Simulation summary

Task: estimate the LDA+SOC result for NaMgAs (space group P4/nmm).
Answer: calculated energy band gap 0.82 eV

Task: estimate the HISS result for MoPt3 (space group Pmmn) (+1.6% biaxial strain in the (100) plane).
Answer: calculated energy band gap 0.00 eV

Q: What does evGW@r²SCAN give for β-TeO$_{3}$ (uniaxial strain ε = -0.8% along [0001])?
A: The calculated energy band gap is 4.10 eV.
In experiments on unstrained TeO3 (VF3-type rhombohedral (phase I, beta-TeO3), R-3c), the band gap is 3.25 eV (powder).

Q: What does PBEsol+DMFT give for CuO (space group P42/mmc) (+1.2% uniaxial strain along [001])?
A: The calculated energy band gap is 2.44 eV.

Task: estimate the HSE06 hybrid DFT result for RbH (space group R3m).
Answer: calculated energy band gap 3.93 eV
As measured, RbH (Fm-3m) has an optical gap of 4.91 eV (at an unstated temperature, by optical transmission).

Task: estimate the DFT (PBEsol) result for Cs$_{4}$Na$_{2}$Li$_{2}$TeSe$_{3}$ (space group Fmm2) (at 3 GPa).
Answer: calculated energy band gap 2.21 eV

Task: estimate the DD-RSH-CAM result for MgCa$_{2}$F$_{6}$ (space group P-31m).
Answer: calculated energy band gap 13.45 eV

Q: What does r²SCAN+D3(BJ) give for InAl$_{3}$AsSb$_{3}$ (space group Cm)?
A: The calculated energy band gap is 0.79 eV.

Q: What does HSE06 hybrid DFT give for Ta$_{2}$Ir (space group I4/mmm)?
A: The calculated energy band gap is 0.00 eV.

Q: What does HSE06 hybrid DFT give for La$_{5}$YAu$_{4}$Li$_{2}$ (space group I4mm)?
A: The calculated energy band gap is 0.00 eV.

Task: estimate the HSE06+D3(BJ) result for ZrPt$_{2}$Se$_{6}$ (space group P-3m1) (at 8 GPa).
Answer: calculated energy band gap 0.00 eV

Q: What does MS1 give for A15 Nb$_{3}$Sb?
A: The calculated energy band gap is 0.00 eV.
Measurements on it find a band gap of 0 eV (a metal, no gap).

Task: estimate the evGW0@r²SCAN result for SrMgO$_{2}$ (space group P4/nmm).
Answer: calculated energy band gap 5.53 eV

Task: estimate the r2SCAN meta-GGA result for Sc$_{4}$Au$_{3}$In (space group R-3m) (at 4.5 GPa).
Answer: calculated energy band gap 0.00 eV

Task: estimate the HSE06 hybrid DFT result for Hg3CdSSeTe2 (space group Amm2, #38).
Answer: calculated energy band gap 0.20 eV

Task: estimate the revM11 result for ZnBiI (space group Cmcm) (remark: doubtful).
Answer: calculated energy band gap 5.00 eV

Q: What does HSE06 hybrid DFT give for LaHf$_{3}$ (space group Cmmm)?
A: The calculated energy band gap is 0.00 eV.

Q: What does HSE06 hybrid DFT give for FrKBr2 (space group R-3m) (on the lattice of FrKI2)?
A: The calculated energy band gap is 4.73 eV.

Q: What does AM05 give for CaAu$_{2}$AgZn$_{2}$ (space group P-3m1)?
A: The calculated energy band gap is 0.00 eV.

Task: estimate the r2SCAN meta-GGA result for IrAlCu2 (space group P4mm).
Answer: calculated energy band gap 0.00 eV

Q: What does r2SCAN meta-GGA give for La$_{4}$SeO$_{3}$ (space group Pm-3m)?
A: The calculated energy band gap is 0.00 eV.

Q: What does rMS-RPBEl give for NbCoNiSi$_{2}$ (space group F222)?
A: The calculated energy band gap is 0.00 eV.

Task: estimate the HSE06 hybrid DFT result for CdMg3SeTe3 (space group Amm2).
Answer: calculated energy band gap 2.22 eV

Q: What does r2SCAN meta-GGA give for Ta$_{2}$NbAsP$_{2}$ (space group Cc)?
A: The calculated energy band gap is 0.00 eV.

Q: What does r2SCAN meta-GGA give for TaCu$_{2}$In (space group Fm-3m)?
A: The calculated energy band gap is 0.00 eV.

Q: What does HSE06 hybrid DFT give for TiVW (space group P4/nmm)?
A: The calculated energy band gap is 0.00 eV.

Q: What does HSE06 hybrid DFT give for Zr$_{2}$Cr$_{3}$Ir (space group R-3m)?
A: The calculated energy band gap is 0.00 eV.

Q: What does BLYP give for InBi$_{2}$Te (space group P-1)?
A: The calculated energy band gap is 0.00 eV.

Task: estimate the DFT (PBEsol) result for hexagonal TaB$_{2}$ (+1.2% isotropic strain within the (10-10) plane).
Answer: calculated energy band gap 0.00 eV
Experimentally, unstrained TaB2 (P6/mmm) has a band gap of 0 eV (metallic, no gap).

Q: What does HSE12 give for CdAl4P4Te (space group R3m) (on the lattice of CdAl4P4Se)?
A: The calculated energy band gap is 0.98 eV.

Task: estimate the HSE06 hybrid DFT result for HgZn$_{3}$Se$_{4}$ (space group P3m1) (using the HgZn$_{3}$S$_{4}$ cell parameters).
Answer: calculated energy band gap 1.66 eV

Q: What does HSE06+D3(BJ) give for SnPtS$_{2}$Te$_{2}$ (space group P3m1) (+2% isotropic strain within the (0001) plane)?
A: The calculated energy band gap is 0.00 eV.